First-principles data

crystal & symmetry & case & lab value & functional & result \\
\hline
LiAu$_3$ & #139 & - & LiAu3 (Pm-3m): volume = 15.68 Å³/atom (diffraction) & r2SCAN & average volume per atom 16.4 Å³ per atom \\
WTe2 & - & sheet, -3% uniaxial strain along a shortest lattice vector & - & PBEsol & IP 4.67 eV \\